Crystal  Symmetry  Functional  Cell volume per atom [A^3/atom]  lab value
K2CmF7  C2/c  DFT (r2SCAN)  14.8  -
La3CoGa3Si2  P-62m  DFT (r2SCAN)  21.6  -
InO(OH)  P213  DFT (r2SCAN)  9.5  InO(OH) (Pmn21): volume = 9.80 Å³/atom (diffraction)
CaAg3In2  Cmcm  DFT (r2SCAN)  23.0  -
BaMg2(BO3)2  P-1  DFT (r2SCAN)  13.7  -
Mg6In5Al  Immm  DFT (r2SCAN)  22.0  -
BaCaCdCl6  P-31c  r2SCAN+rVV10  30.1  -
DyY3V4O16  C222  DFT (r2SCAN)  13.3  -
Mg2Rh2AgZn5  P4/mbm  DFT (r2SCAN)  15.8  -
Cr2Fe3Ge2  R3m  DFT (r2SCAN)  13.3  -
YPtAu2  Cmcm  DFT (r2SCAN)  20.0  -
C13H16O3  P21  r2SCAN+rVV10  8.4  -
Ba4Sr4Ca5  I4/m  DFT (r2SCAN)  54.2  -
IrInGa  Pnma  DFT (r2SCAN)  17.1  -
Sc3CuAu2In3  P-62m  DFT (r2SCAN)  19.6  -
Cs2Rb3KF6  C2/m  DFT (r2SCAN)  23.4  -
SrMgSnSe4  Fdd2  r2SCAN+rVV10  28.6  volume = 28.47 Å³/atom (293 K, diffraction)
CaAl3AmO7  P2_1  DFT (r2SCAN)  12.8  -
Eu3Rh8B6  Fmmm  DFT (r2SCAN)  13.7  volume = 13.71 Å³/atom (diffraction)
Fe2Ir  Cmcm  DFT (r2SCAN)  13.0  -
BiI2F  Immm  r2SCAN+rVV10  35.2  -
CuZnS2  P-4m2  DFT (r2SCAN)  18.4  -
AgCuCr2O4  P-6m2  r2SCAN+U  11.4  -
phosphorus tribromide  Pnma  r2SCAN+rVV10  31.6  -
Zr4Ir12B15  P-1  DFT (r2SCAN)  11.2  -
CaNiAgGe  P4/nmm  DFT (r2SCAN)  19.8  -
KTi2Cl7  P2_1/m  r2SCAN+U+rVV10  24.9  -
Rb2RaU2O7  I4/mmm  r2SCAN+U  18.5  -
BaHgSn2Cl8  P-1  r2SCAN+rVV10  29.2  -
ordered Hf0.5Ti0.5FeRhAl  P-4m2  DFT (r2SCAN)  13.7  -
BaZn2AlSi  Imm2  DFT (r2SCAN)  21.3  -
K2Am3O6  C2/m  DFT (r2SCAN)  18.7  -